Calculated properties

[PET-OMAD-S (machine-learned potential)] HfPd2 (I4/mmm), +0.8% biaxial strain in the (001) plane: energy relative to the unstrained cell = 1.527 meV/atom, mean in-plane stress, positive in tension = 1.849 GPa
[rSCAN] B2 NiMn: net moment = 2.39 μB per atom
[MACE-MPA-0 (machine-learned potential)] InC (P63/mmc): volume = 16.8 Å³ per atom
[PBEsol] simple cubic Sb: density of states within about 0.4 eV of the Fermi level = 0.562 states/eV per atom
[PBEsol] ordered Ga0.5Al0.5P (Cm), +2.4% axial strain along [010] at fixed cross-section (remark: doubtful): mean electron mass = 0.33 electron masses
[PBE] pre-perovskite PbTiO3 (I4/m), under biaxial strain of -2.25% in the (110) plane, other dimensions fixed: mean electron mass = 1.17 electron masses
[PBE] cubic perovskite LaAlO3: volume = 11.0 Å³ per atom [experiment: volume = 11.08 Å³/atom (diffraction)]
[r2SCAN] Bi2TiAlO6 (P4/mmm), under 3 GPa: lattice constant a = 3.847 Å, lattice constant c = 7.663 Å, density = 8.622 g/cm³, mean distance to the nearest neighbour = 2.046 Å, shortest distance from Al to its first shell of neighbours = 1.860 Å, longest distance from Al to its first shell of neighbours = 1.923 Å
[PBEsol] WGeSi (Pmc21): density = 10.64 g/cm³, mean distance to the nearest neighbour = 2.524 Å, lattice constant a = 3.385 Å, lattice constant b = 8.437 Å, lattice constant c = 6.217 Å, mean distance from the W site to its 9 nearest neighbours = 2.625 Å
[PBEsol+U] half-Heusler ScNiSb (F-43m): volume = 17.9 Å³ per atom
[LDA] InGa3P3As (Cm), biaxially strained by -1% in the (001) plane: hole mass (harmonic mean over directions) = 0.136 m_e
[PET-MAD-S 1.6 (machine-learned potential)] vacancy-ordered double perovskite Cs2SnCl6, biaxially strained by +1.5% in the (001) plane: volume = 32.3 Å³ per atom [experiment: unstrained Cs2SnCl6 (Fm-3m): volume = 30.77 Å³/atom (diffraction)]